{"formula": "Ba3Sr2Fe3O10(O2)", "sg": "P4/mmm, no. 123", "xc": "r2SCAN+U", "enthalpy of formation [eV/atom]": -2.3}
{"formula": "EuGaAlS4", "sg": "Ama2", "xc": "r2SCAN+U, with Eu²⁺ and U = 5 eV", "bottom of the unoccupied 4f states (r2SCAN+U) [eV]": 11.1, "r2SCAN+U energy of the highest occupied 4f state [eV]": 0.5}
{"formula": "lanthanum nickel antimonide (LaNiSb)", "sg": "P6_3/mmc, no. 194", "xc": "r2SCAN+rVV10", "volume per atom [Å3/atom]": 24}
{"formula": "silver niobate", "sg": "R3c, no. 161", "observed": "AgNbO3 (Pbcm): band gap 2.8 eV (polycrystal, UV-vis absorption)", "xc": "r2SCAN", "calculated smallest valence-to-conduction band separation at the same k-point [eV]": 2.51}
{"formula": "lithium manganese tin oxide (Li6Mn3Sn5O16)", "sg": "P1, no. 1", "xc": "r2SCAN+U", "volume per atom [Å3/atom]": 11}
{"formula": "RbNa2BO3", "sg": "Pmmn, no. 59", "xc": "r2SCAN+rVV10", "enthalpy of formation [eV/atom]": -2.0}
{"formula": "EuNb4S5", "sg": "P-6m2", "xc": "r2SCAN", "remark": "the magnetic order is undecided", "largest local moment [Bohr magnetons]": 7.04, "saturation magnetisation μ_0M_s [T]": 0.53, "magnitude of the spin polarisation of the Fermi-level density of states [%]": 13, "E(lowest non-FM order) − E(FM) [meV per magnetic atom]": 0.0}
{"formula": "AgI7Br2", "sg": "C2, no. 5", "xc": "HSE06", "calculated smallest valence-to-conduction band separation at the same k-point [eV]": 1.72}
{"formula": "BaMnTc2O6", "sg": "Pmc21", "xc": "r2SCAN+U", "density [g/cm3]": 6.63, "decomposition energy (negative if stable) [meV atom⁻¹]": 110}
{"formula": "olivine-type LiHoSiO4", "xc": "r2SCAN+rVV10", "enthalpy of formation [eV/atom]": -3.3}
{"formula": "rubidium sodium gadolinium fluoride (Rb2NaGdF6)", "sg": "I4/m, no. 87", "xc": "r2SCAN", "density [g/cm3]": 4.39, "decomposition energy (negative if stable) [meV atom⁻¹]": 20, "cohesive energy per atom [eV/atom]": 4.72}
{"formula": "cobalt oxyfluoride", "sg": "Pnma, no. 62", "case": "spin polarisation off", "xc": "r2SCAN+U", "bulk modulus B [GPa]": 136}
{"formula": "LiSrTeF", "sg": "P4/nmm", "xc": "r2SCAN", "bulk modulus B [GPa]": 42}
{"formula": "lithium manganese aluminum arsenide (LiMn4AlAs4)", "sg": "I-42m, no. 121", "xc": "r2SCAN", "net magnetic moment μ [μ_B/atom]": 0.0}
{"formula": "potassium lanthanum bismuth telluride (K2LaBiTe4)", "sg": "P2/m, no. 10", "xc": "HSE06 with spin-orbit coupling", "difference between the direct and fundamental band gaps (HSE06+SOC) [eV]": 0.14, "HSE06 band gap reduction due to spin-orbit coupling [eV]": 0.68}
{"formula": "Co3Pt intermetallic", "sg": "Pmm2, no. 25", "xc": "r2SCAN", "volume per atom [Å3/atom]": 12}
{"formula": "manganese orthosilicate", "sg": "Pnma, no. 62", "case": "double counting: following, kelvin: 600", "xc": "PBEsol+DMFT at 600 K", "share of the density of states projected onto magnetic ions at the poorer gap edge in dynamical mean-field theory (0 if there is no gap or a wide band sets it) [%]": 0.0, "average long-lived magnetic moment of the Mn atoms from DMFT [Bohr magnetons]": 4.9}
{"formula": "CH4O2Se", "sg": "P-1, no. 2", "xc": "PBE+D3", "volume per atom [Å3/atom]": 11}
{"formula": "manganese cobalt boride (MnCo2B3)", "sg": "P2_12_12_1, no. 19", "xc": "r2SCAN", "volume per atom [Å3/atom]": 8}
{"formula": "yttrium oxyhydroxide", "sg": "Pca2_1, no. 29", "xc": "PBE", "volume per atom [Å3/atom]": 11}
{"formula": "KBiClF6", "sg": "Cm", "xc": "DD-RSH-CAM with spin-orbit coupling", "calculated DD-RSH-CAM minimum direct gap minus fundamental gap [eV]": 0.00}
{"formula": "copper aluminum sulfide (Cu3AlS4)", "sg": "I-42m, no. 121", "xc": "the RPA on formation and cohesion (on PBEsol's orbitals)", "ΔEf^RPA [eV/atom]": -0.58, "cohesive energy in the random-phase approximation [eV/atom]": 3.53}
{"formula": "silver gold sulfide (AgAuS)", "sg": "Cmcm, no. 63", "xc": "HSE06+D3", "volume per atom [Å3/atom]": 20}
{"formula": "La2Zn3Al", "sg": "P6/mmm", "xc": "r2SCAN", "enthalpy of formation [eV/atom]": -0.4}
{"formula": "ZrNiBi intermetallic", "sg": "F-43m, no. 216", "xc": "PBE", "modulus of elasticity in shear [GPa]": 37, "Young's modulus [GPa]": 99}
{"formula": "FeOCl·H2O", "sg": "P2_1, no. 4", "xc": "r2SCAN+rVV10", "decomposition energy (negative if stable) [meV atom⁻¹]": 70}
{"formula": "TcP2O7", "sg": "C2/c, no. 15", "xc": "a test of r2SCAN's magnetic order (no splitting calculated)", "HSE06 mean altermagnetic band splitting [eV]": 0.000}
{"formula": "SrBiO2Br", "sg": "I4mm, no. 107", "xc": "r2SCAN+rVV10", "net magnetic moment μ [μ_B/atom]": 0.0}
{"formula": "Tl2SiCl6", "sg": "P6_3mc, no. 186", "xc": "r2SCAN+rVV10", "density [g/cm3]": 4.90, "decomposition energy (negative if stable) [meV atom⁻¹]": 47, "cohesive energy per atom [eV/atom]": 3.26}
{"formula": "cesium tungsten fluoride (CsW2F7)", "sg": "P4/mmm, no. 123", "xc": "r2SCAN+U+rVV10", "volume per atom [Å3/atom]": 18}
{"formula": "copper iron chloride (CuFeCl6)", "sg": "P-1, no. 2", "xc": "r2SCAN+U+rVV10", "enthalpy of formation [eV/atom]": -0.7}
{"formula": "MoMn intermetallic", "sg": "Pm-3m, no. 221", "xc": "PBE", "net magnetic moment μ [μ_B/atom]": 0.0}